{"compound": "Cu3Sn", "space_group": "I4/mmm", "method": "r2SCAN+D3(BJ)", "density of states within about 0.4 eV of the Fermi level [states/eV per atom]": 0.236}
{"compound": "CaCu2Mg", "space_group": "#123", "method": "r²SCAN", "density of states within about 0.4 eV of the Fermi level [states/eV per atom]": 0.415}
{"compound": "Hf2Ti2In", "space_group": "Pmmm", "system": "1 + 1 superlattice", "method": "r²SCAN", "density of states within about 0.4 eV of the Fermi level [states/eV per atom]": 1.081}
{"compound": "Rh4Y3Zr", "space_group": "#123", "method": "MS2", "density of states within about 0.4 eV of the Fermi level [states/eV per atom]": 0.559}
{"compound": "Fe3Si", "space_group": "#223", "experiment": "Fe3Si (DO3 ordered, Fm-3m): ordered moment = 1.35 μB (for Fe, polarized neutron diffraction)", "method": "r²SCAN", "density of states within about 0.4 eV of the Fermi level [states/eV per atom]": 0.466, "spin polarisation near the Fermi level [%]": -21.41, "largest spin moment on one atom [μB]": 2.692}
{"compound": "F4MnO2Ta", "space_group": "#123", "system": "superlattice period 1 + 1", "method": "SCAN+rVV10", "density of states within about 0.4 eV of the Fermi level [states/eV per atom]": 0.107, "spin polarisation near the Fermi level [%]": 44.79, "largest spin moment on one atom [μB]": 3.600}
{"compound": "CoMn2NiSi2", "space_group": "#26", "system": "superlattice period 1 + 1", "method": "GGA-PBEsol", "density of states within about 0.4 eV of the Fermi level [states/eV per atom]": 0.685, "spin polarisation near the Fermi level [%]": -14.28, "largest spin moment on one atom [μB]": 2.567}
{"compound": "Fe4TiZn", "space_group": "#216", "method": "r²SCAN", "remark": "doubtful", "density of states within about 0.4 eV of the Fermi level [states/eV per atom]": 0.699, "spin polarisation near the Fermi level [%]": -29.00, "largest spin moment on one atom [μB]": 2.041}